Calculated properties

compound & symmetry & system & method & volume per atom [Å³/atom] & observed \\
\hline
InGa3As4 & I-42m & - & DFT (r2SCAN) & 24.1 & - \\
LiCaI$_3$ & R3c & - & r²SCAN+rVV10 & 35.0 & - \\
NaCrPO4 & P42/m & - & r²SCAN+U & 14.3 & - \\
Cs$_2$ZnSn$_4$ & P2/c & - & DFT-PBE & 47.5 & - \\
CaNbF$_7$ & Imma & - & hybrid DFT (HSE06) & 22.4 & - \\
Rb$_2$CrP$_2$ & C2/m & - & r²SCAN+rVV10 & 29.1 & - \\
NaGa$_3$P$_2$S$_2$ & P$\bar{4}$m2 & - & DFT (r2SCAN) & 21.9 & - \\
Tl2Au2HfSe4 & C222 & no spin & r²SCAN+rVV10 & 27.1 & - \\
TiBeAs & I4/mmm & - & DFT (r2SCAN) & 13.5 & - \\
Cs$_2$HfF$_6$ & R$\bar{3}$ & - & DFT (LDA) & 19.0 & Cs2HfF6 (P-3m1): volume = 19.65 Å³/atom (diffraction) \\
Mn$_3$Se$_4$ & C2/m & - & DFT (r2SCAN) & 21.2 & - \\
dyscrasite (Ag$_3$Sb) & Pmm2 & - & DFT (r2SCAN) & 19.7 & volume = 18.69 Å³/atom (diffraction) \\
V$_2$FeB$_6$ & R$\bar{3}$m & - & DFT-PBE & 7.8 & - \\
TiFeCo$_2$Al$_2$ & P3m1 & - & DFT-PBE & 12.0 & - \\
AuPS4 & P-1 & - & optB86b-vdW & 25.3 & volume = 26.50 Å³/atom (diffraction) \\
Ba2CuTeO6 & C2/m & - & DFT (r2SCAN) & 14.2 & Ba2CuTeO6 (I4/m): volume = 13.50 Å³/atom (diffraction) \\
Zr$_3$ON$_3$Br & Cmcm & - & r²SCAN+rVV10 & 15.2 & - \\
KMnVO$_4$ & P321 & - & DFT-PBEsol & 15.8 & KMnVO4 (P21/c): volume = 14.10 Å³/atom (293 K, diffraction) \\
CsNbTe$_3$ & C222$_1$ & - & DFT (r2SCAN) & 37.2 & - \\
MgGa2SiN4 & Pc & - & DFT-PBE & 11.3 & - \\
K$_4$Co$_2$Ta$_2$O$_{11}$ & R$\bar{3}$m & - & r²SCAN+U & 14.3 & - \\
CsK$_2$P & F$\bar{4}$3m & - & r²SCAN+rVV10 & 34.1 & - \\
TlBiHf2O6 & R3 & - & r²SCANh & 14.5 & - \\
LiCaAl(OH)$_6$ & P1 & - & r²SCAN+rVV10 & 7.9 & - \\